Calculated properties

Compound & Symmetry & System & Theory & Remark & Result & lab value \\
\hline
CdBe$_{3}$S$_{2}$Te$_{2}$ & Pm & - & LMBJ & - & direction-averaged hole mass m$_{h}$ (harmonic mean) 0.388 m₀ & - \\
In$_{8}$PAs$_{5}$Sb$_{2}$ & R3m & - & GGA-PBEsol & - & volume 29 Å³ per atom & - \\
Fr$_{2}$SnCl$_{4}$ & I4/mmm & - & PET-MAD-S 1.6 (machine-learned potential) & - & c$_{44}$ 7.46 GPa; Poisson's ratio (Hill) 0.275; polycrystalline P-wave velocity 2.763 km/s; aggregate shear-wave velocity V$_{S}$ 1.538 km/s; elastic Debye temperature θ$_{D}$ 151.2 K & - \\
Fr$_{2}$RbBiH$_{2}$F$_{4}$ & I4/mmm & - & HSE12 & - & volume 24 Å³ per atom & - \\
Ga$_{2}$AlAsSb$_{2}$ & Imm2 & - & r²SCAN-L & - & volume 27 Å³ per atom & - \\
Rb$_{2}$KCu$_{3}$Cl$_{6}$ & C2/m & - & GGA-PBEsol & - & electron effective mass 0.62 m₀ & - \\
ε-Au$_{3}$In & - & -2% uniaxial strain along [001] & PET-MAD-S 1.6 (machine-learned potential) & - & volume 19 Å³ per atom & unstrained Au3In (Pmmn): volume = 17.98 Å³/atom (diffraction) \\
Pb$_{4}$Te$_{2}$Br$_{3}$Cl & Cm & - & rSCAN & doubtful: it includes the strain energy of another functional's geometry & heat of formation -0.9 eV per atom & - \\
Be$_{2}$Sn$_{2}$P$_{3}$As & C2 & +2.4% biaxial strain in the (001) plane & r²SCAN & - & E$_{strained}$ − E$_{unstrained}$ 11.08 meV/atom; ⟨σ$_{∥}$⟩ (tension positive) 3.505 GPa & - \\
BeZn2CdS4 & P-42m & - & GW (G0W0@r²SCAN) & - & calculated lowest direct bandgap 3.592 eV & - \\
C15 NbCo$_{2}$ & - & +1% uniaxial strain along [111] & HSE & - & lowest optical phonon frequency at Γ (imaginary shown as negative) -104.3 cm-1 & - \\
AlCuN & P4/nmm & at 12 GPa & GGA-PBEsol & - & density of states within about 0.2 eV of the Fermi energy 0.096 states/eV per atom & - \\
AgAl7 & Fm-3m & - & PET-OMat-S (machine-learned potential) & - & heat of formation 0.0 eV per atom & - \\
ordered Mo$_{0.75}$W$_{0.25}$O$_{3}$ & P1 & - & r²SCAN & - & lowest optical phonon frequency at Γ (imaginary shown as negative) 67.68 cm-1 & - \\
Sr$_{4}$Te$_{2}$BrCl$_{3}$ & Cm & - & r²SCAN+D3(BJ) & doubtful & electron effective mass 0.52 m₀ & - \\
MgCdZn2O4 & Pmm2 & - & HSE & - & calculated lowest direct bandgap 2.242 eV & - \\